Simulation summary

1. orthorhombic Ba2CaAs2 (Cmc21, orthorhombic), biaxially strained by +2.4% in the (001) plane: DFT-PBEsol hole mass (harmonic mean over directions) 0.535 m_e, energy relative to the unstrained cell 6.407 meV/atom, mean in-plane stress, positive in tension 1.211 GPa
2. orthorhombic Al2Pd3 (Fmmm, orthorhombic): DFT-PBE (remark: doubtful: it relaxed to a cell whose proportions differ from the given one's by over 8%) volume 15 Å³ per atom
3. monoclinic ZnInGaTe4 (C2, monoclinic), (001) biaxial strain, ε_∥ = +3%, ε_⊥ = 0: DFT-PBEsol (remark: doubtful: it relaxed to a cell whose proportions differ from the given one's by over 8%) computed band gap 0.7 eV
4. hexagonal Cu3PAs (P-6m2, hexagonal): DFT-PBEsol volume 17 Å³ per atom
5. CoCuSi2 (Pmn21), -0.75% biaxial strain in the (100) plane: DFT-PBE lattice constant a 3.449 Å, lattice constant b 5.134 Å, lattice constant c 5.619 Å, density 5.962 g/cm³, mean distance to the nearest neighbour 2.288 Å, shortest distance from Cu to its first shell of neighbours 2.274 Å
6. NaLaZr2O6 (Cmmm): DFT-PBE bulk modulus 145 GPa
7. orthorhombic AlCu (Pmmn, orthorhombic), biaxially strained by +3.6% in the (010) plane: EAM (force field) (remark: doubtful: it relaxed to a cell whose proportions differ from the given one's by over 8%) lowest optical phonon at the zone centre (negative if imaginary) 113.9 cm⁻¹
8. rhombohedral RuCoNi2Al4 (R-3m, rhombohedral), biaxially strained by +0.8% in the (0001) plane: DFT-PBE volume 13 Å³ per atom
9. monoclinic LiScBi2O7 (C2, monoclinic): DFT-PBE (remark: without LO-TO splitting) highest zone-center phonon frequency 615 cm⁻¹
10. trigonal Pb2CdS3 (P-3m1, trigonal): DFT (LDA) formation energy -0.7 eV per atom
11. cubic barium zirconium oxide (Pm-3m, cubic), (110) biaxial strain, ε_∥ = +2.4%, ε_⊥ = 0: DFT-PBE energy relative to the unstrained cell 17.44 meV/atom, mean in-plane stress, positive in tension 7.621 GPa
12. orthorhombic PdPtSi2 (Pmn21, orthorhombic), biaxially strained by +3% in the (001) plane: DFT-PBE density of states within about 0.2 eV of the Fermi level 0.245 states/eV per atom, energy relative to the unstrained cell 17.75 meV/atom, mean in-plane stress, positive in tension 6.193 GPa
13. rhombohedral BiRuO3 (R3c, rhombohedral), biaxially strained by -1.6% in the (0001) plane: DFT-PBE strain normal to the (0001) plane 3.220 %
14. monoclinic SnHfSi2O8 (P2/m, monoclinic), Pm ordering, 67% unlike pairs: hybrid DFT (HSE06) (remark: doubtful: a label or description may not fit the structure that was computed) computed band gap 3.8 eV
15. bismuth sulphide, two-dimensional crystal, biaxial in-plane strain ε = -1%: DFT-PBEsol lowest optical phonon at the zone centre (negative if imaginary) 35.15 cm⁻¹
16. monoclinic GeSi2 (C2/m, monoclinic), biaxially strained by +3% in the (001) plane: DFT-PBEsol (remark: doubtful: the gap is so narrow that the bands may be crossed or inverted) computed smallest direct gap 0.796 eV
17. indium mononitride, biaxially strained by +2% in the (0001) plane: PBE0 (remark: doubtful: the step to a band edge, which was taken from another method's bands, may not hold here) computed band gap 1.3 eV [expt.: unstrained InN (P63mc): band gap 0.7 eV (photoluminescence)]
18. cubic Ti2Zn3Sb4 (P-43m, cubic), pressure: 1 GPa: DFT-PBEsol net magnetic moment 0.2 μB per atom
19. monoclinic ordered Sn0.5Si0.5O2 (Cc, monoclinic), [100] axis strained uniaxially by -1.5%: DFT (r2SCAN) (remark: doubtful) hole mass (harmonic mean over directions) 5.334 m_e
20. trigonal Sn2CdSeTe2 (P3m1, trigonal): DFT-PBE elastic constant C44 20.71 GPa, Poisson's ratio (Hill average) 0.370, longitudinal speed of sound in a polycrystal 3.157 km/s, transverse speed of sound in a polycrystal 1.434 km/s, elastic Debye temperature 154.8 K
21. trigonal NiCuIn (P3m1, trigonal): DFT (r2SCAN) formation energy 0.2 eV per atom
22. rhombohedral Li4AgCl5 (R-3m, rhombohedral): DFT (r2SCAN) mean electron effective mass 0.78 electron masses
23. trigonal ordered BiTe0.5Se0.5 (P3m1, trigonal), [11-20] axis strained uniaxially by +1%: DFT (LDA) computed band gap 0.0 eV
24. tetragonal ordered CaZr0.5Ti0.5O3 (I4/m, tetragonal): DFT-PBE formation energy -3.2 eV per atom